First-principles data

Calculations on zinc-blende tin carbide with DFT-LDA yield a birefringence (extraordinary less ordinary index) of 0.000. Calculations on tetragonal LaOF (space group P4/nmm) with GGA-PBE (remark: doubtful) yield a birefringence (extraordinary less ordinary index) of -0.097. With r²SCAN, we obtain for MgZnO2 (space group R3m) (remark: doubtful: two programs disagree under PBEsol) a birefringence (extraordinary less ordinary index) of -0.031. With GGA-PBEsol, we obtain for ilmenite-type magnesium metastannate (space group R-3) (remark: doubtful) a birefringence (extraordinary less ordinary index) of -0.093. With GGA-PBEsol, we obtain for 4H-silicon carbide (-2.4% (0001) biaxial strain) (remark: doubtful) a birefringence (extraordinary less ordinary index) of 0.095. Experiment gives SiC (4-layer polytype, P63mc) a size of the birefringence of 0.0543 (doped, at 584 nm, interference fringes in a prism). With GGA-PBEsol, we obtain for magnesium titanate (space group P4mm) (remark: doubtful: two programs disagree under PBEsol) a birefringence (extraordinary less ordinary index) of -0.065. Calculations on strontium titanate (space group P4mm) with GGA-PBEsol (remark: doubtful) yield a birefringence (extraordinary less ordinary index) of -0.032. When SrTiO3 (phase not stated) is measured, the size of the birefringence is 0.0024 (single crystal, fully 18O-substituted, approximate low-temperature maximum, under 1.40 kV/cm along [110], rotating analyzer). Calculations on AlGa3N4 (space group P-43m) (cell parameters taken from Sc3AlN4) with DFT-LDA yield a birefringence (extraordinary less ordinary index) of 0.000. With PBE+D3, we obtain for zinc-blende cadmium sulfide a birefringence (extraordinary less ordinary index) of 0.000. In experiments on CdS (P63mc), the size of the birefringence is 0.018 (single crystal, at 650 nm). Calculations on spinel zirconium(IV) nitride with r2SCAN+D3(BJ) yield a birefringence (extraordinary less ordinary index) of 0.000. Calculations on α-cristobalite-like CO2 (space group P41212) (-3.6% biaxial strain in the (001) plane) with GGA-PBEsol (remark: doubtful) yield a birefringence (extraordinary less ordinary index) of 0.046. Calculations on cadmium chloride (space group R-3m) (+2% (0001) biaxial strain) with PBE+D3(BJ) (remark: doubtful) yield a birefringence (extraordinary less ordinary index) of -0.175.